compound; symmetry; case; functional; atomic volume [Å3/atom]; experimental value
CuPdO2; Pmmm; -; DFT-r2SCAN; 11.7; -
Sr2Mg2Ta3Fe2Ni2Sb5S2; I-4m2; -; DFT-r2SCAN; 20.8; -
MnIrAl4; Pmmm; no spin; DFT-r2SCAN; 13.4; -
Zr₂O₃S; P4/nmm, #129; -; r2SCAN+rVV10; 12.3; -
ScZr₂Nb₁₂; I4/mmm, #139; -; DFT-r2SCAN; 19.2; -
LiMgPtCd; F4̄3m, #216; -; r2SCAN+rVV10; 16.4; -
MnFe₂CrO₆; P1, #1; -; r2SCAN+U; 10.0; -
ordered Mg₀.₂₅Cd₀.₇₅Te; P4̄3m, #215; -; r2SCAN+rVV10; 34.3; -
erbium oxyselenide; P3̄m1, #164; -; DFT-r2SCAN; 16.6; volume 16.79 Å³/atom (diffraction)
alpha-quartz SiO2; P3221; -; DFT-r2SCAN; 12.6; volume 12.62 Å³/atom (diffraction)
HfZrN2; R-3m; -; DFT-r2SCAN; 11.8; -
ordered Sn₀.₂₅Ge₀.₇₅Se; R3m, #160; -; r2SCAN+rVV10; 24.1; -
ZnBe₃Se₄; P6₃mc, #186; -; r2SCAN+rVV10; 18.3; -
Nb₂Ge; P6̄2m, #189; -; DFT-r2SCAN; 17.1; -
tellurium dioxide; Pbca, #61; -; HSE06+D3; 14.3; volume 15.36 Å³/atom (diffraction)
Y7ZrW4N16; R-3m; -; DFT-r2SCAN; 14.0; -